Compound & Symmetry & System & Theory & Remark & Result & expt. \\
\hline
NaBiS2 & R-3m, No. 166 & - & r2SCAN meta-GGA & - & calculated band gap 1.82 eV & NaBiS2 (alloy, Fm-3m): band gap = 1.4 eV (nanostructure, optical absorption) \\
GeAl2 & P-3m1 & - & SCAN & doubtful & mean Fermi velocity 14.26 10⁵ m/s & - \\
SnGe3O8 & P2, No. 3 & [001] axis strained uniaxially by +2% & GW (G0W0 from PBEsol) & - & calculated band gap 3.14 eV & - \\
Al4PAs3 & Pmm2, No. 25 & - & DFT (PBEsol) & doubtful & mean electronic relative permittivity 9.268; long-wavelength refractive index (mean over directions) 3.044 & - \\
MnCoSn2O6 & R3, No. 146 & biaxially strained by +3% in the (0001) plane, cell otherwise fixed & DFT (PBE) & not the ground state & mean distance to the nearest neighbour 2.121 Å; shortest distance from O to its first shell of neighbours 2.114 Å; longest distance from O to its first shell of neighbours 2.423 Å & - \\
PbZnTe2 & P-4m2, No. 115 & - & DFT (PBE) & doubtful & static permittivity 14.3 & - \\
In5AlP6 & P-4m2, No. 115 & at 6 GPa & DFT (PBEsol) & - & volume 22.8 Å³/atom & - \\
InLiO & P4/mmm & -1.6% biaxial strain in the (110) plane & DFT-LDA & - & volume 12.5 Å³/atom & - \\
FeAlF5 & Immm, No. 71 & [010] axis strained uniaxially by +1.5% & PET-OMat-S (machine-learned potential) & - & energy relative to the unstrained cell 1.029 meV/atom; uniaxial stress, positive in tension 1.791 GPa & - \\
Si2CGe & P3m1, No. 156 & - & rev-vdW-DF2 & - & energy of formation 0.38 eV/atom & - \\
Mg8SSe4Te3 & P3m1 & - & DFT (PBE) & - & mean electron mass 0.21 m_e & - \\
AlGa3N4 & P-43m, No. 215 & - & DFT-LDA & - & mean electron mass 0.22 m_e & - \\
Ga2AlPAs2 & Imm2, No. 44 & biaxial ε∥ = -0.5%, (001) plane & RPBE & - & mean electron mass 0.07 m_e & - \\
La2CoAlO6 & P4/mmm & - & DFT-LDA & - & calculated band gap 0.00 eV & - \\
InGaAl2N4 & Pmm2, No. 25 & - & HSE06@PBE & - & calculated band gap 2.97 eV & - \\
Cu2CdSnO4 & P-3m1, No. 164 & biaxial ε∥ = +0.75%, (0001) plane & HSE06 hybrid DFT & - & calculated band gap 0.00 eV & - \\
NdMn4Bi12 & Im-3, No. 204 & - & DFT (PBE) & - & volume 29.2 Å³/atom & - \\
AgIrCo2 & P4/mmm, No. 123 & - & DFT (PBEsol) & - & lowest optical phonon at the zone centre (negative if imaginary) 105.8 cm⁻¹ & - \\
CdMgBr2I2 & Pmm2, No. 25 & sheared by +1.2% between the [010] and [001] axes & PBE+D3(BJ) & - & mean distance to the nearest neighbour 2.646 Å; shortest distance from Cd to its first shell of neighbours 2.638 Å; longest distance from Cd to its first shell of neighbours 2.790 Å & - \\
Co7PtPd6 & P4/mmm & at 16 GPa & r2SCAN meta-GGA & - & density of states within about 0.4 eV of the Fermi level 0.821 states/eV per atom; spin polarisation near the Fermi level -69.74 %; largest spin moment on one atom 2.041 μB & - \\
NaLiIr2O4 & P2/m, No. 10 & - & DFT (PBE) & - & density 9.072 g/cm³; mean distance to the nearest neighbour 2.161 Å; lattice constant a 5.184 Å; lattice constant b 3.233 Å; lattice constant c 5.603 Å; β of the conventional cell 111.2 ° & - \\
CdHgSSe & R3m, No. 160 & [0001] axis strained uniaxially by +0.8% & HSEsol & - & calculated smallest direct gap 0.652 eV & - \\
Hf2CSi & R-3m & - & PET-OMAD-S (machine-learned potential) & - & volume 15.3 Å³/atom & - \\
BiSbSe3 & - & freestanding sheet & DFT (PBE) & doubtful & electron affinity 5.23 eV & - \\